Calculated properties

| Formula | Space group | Functional | Result | experimental value |
|---|---|---|---|---|
| silver manganese phosphate | P1̄, No. 2 | r2SCAN+U | hole mass (at 3° from [01−1]) 3.7 m_e; hole mass (at 23° from [1−1−1]) 9.3 m_e; hole mass (at 12° from a) 26 m_e | - |
| Sr₂FrAtO₆ | R3, No. 146 | r2SCAN shifted to the HSE06 gap | refractive index at 589 nm (across c) 1.93; refractive index at 589 nm (along c) 1.92 | - |
| Ti₆P₂N | C2/m, No. 12 | DFT (r2SCAN) | shear modulus 97.3 GPa; Young's modulus 245 GPa; Poisson ratio 0.26; density 4.85 g/cm³; hydrostatic bulk modulus 170 GPa; universal anisotropy index 0.25 | - |
| Bi2MnCrO6 | P1 | r2SCAN+U shifted to the HSE06 gap | refractive index at long wavelengths 2.46; electronic permittivity 6.06; refractive index at 589 nm 2.63; birefringence at long wavelengths 0.189; birefringence at 589 nm 0.290; onset of direct absorption at 1 per μm 2.40 eV | - |
| Zn₂K₄Fr₂O₅ | C2/m, No. 12 | hybrid DFT (HSE06) | calculated least direct gap 2.88 eV; calculated band gap with spin-orbit coupling 2.86 eV; calculated least direct gap with spin-orbit coupling 2.88 eV | - |
| Ga₂Zn₂Ti₃ | Cmmm, No. 65 | DFT (r2SCAN) | states at the Fermi level 0.51 per eV per atom | - |
| Pt₁₁Zr₉ | I4/m, No. 87 | DFT (r2SCAN) | volume 18.5 Å³/atom | volume 18.26 Å³/atom (diffraction) |
| Cu₄BaAs₂ | R3̄m, No. 166 | DFT (r2SCAN) | reflectance (450 nm) 43 %; reflectance (550 nm) 47 %; reflectance (633 nm) 47 %; reflectance (650 nm) 46 % | - |